DFT results

## AuCsF6Fr2 [Fm-3m, cubic]
HSE06 hybrid DFT results
mean atomic volume: 23.7 A^3/atom

## CaKRbSb2Sr [Pmm2, orthorhombic]
PET-OMat-S (machine-learned potential) results
mean atomic volume: 43.1 A^3/atom

## AgPdZr4 [P4/mmm, tetragonal]
HISS results
mean atomic volume: 20.8 A^3/atom

## Gd2O2Se [P-3m1, trigonal]
HSE06 hybrid DFT results
mean atomic volume: 18.0 A^3/atom
observed: volume = 17.81 Å³/atom (diffraction)

## FeCoSnSi3 [C2]
DFT (PBEsol) results
mean atomic volume: 13.4 A^3/atom

## orthorhombic N2SiZn [Pna21, orthorhombic]
vdW-DF2 results
mean atomic volume: 11.0 A^3/atom

## ClH2Se [P1, triclinic], pressurized to 2 GPa
optB86b-vdW results
mean atomic volume: 16.3 A^3/atom

## F8MgY2 [C2/m, monoclinic]
SevenNet-0 (machine-learned potential) results
mean atomic volume: 13.4 A^3/atom

## Heusler Co2FeGe, +2.4% uniaxial strain parallel to [110]
MS-PBEl results
mean atomic volume: 11.7 A^3/atom

## Al2Bi3In3P2 [R3m, rhombohedral]
r²SCAN+SOC results
mean atomic volume: 30.7 A^3/atom

## As2LaNiPd [F222, orthorhombic]
HSE06 hybrid DFT results
mean atomic volume: 18.2 A^3/atom

## As4BeGe2Zn [I-4, tetragonal]
WC results
mean atomic volume: 21.1 A^3/atom

## CaGaGePt2 [I4mm, tetragonal]
DFT (PBEsol) results
mean atomic volume: 18.1 A^3/atom

## Ni4ScSr2YZn2 [C222, orthorhombic]
r2SCAN meta-GGA results
mean atomic volume: 19.8 A^3/atom

## CsSe2Y [P-3m1, trigonal]
MS0 results
mean atomic volume: 33.4 A^3/atom

## NbO4Sc [P21/c, monoclinic]
DFT (PBEsol) results
mean atomic volume: 11.8 A^3/atom